Calculated properties

Al4NAs3 in Pmm2 / DFT (LDA) / atomic volume: 18.5 Å³/atom
ZnCN2 in R-3m / LAK / atomic volume: 11.0 Å³/atom; vs measured: ZnCN2 (I-42d): volume 13.16 Å³/atom (293 K, diffraction)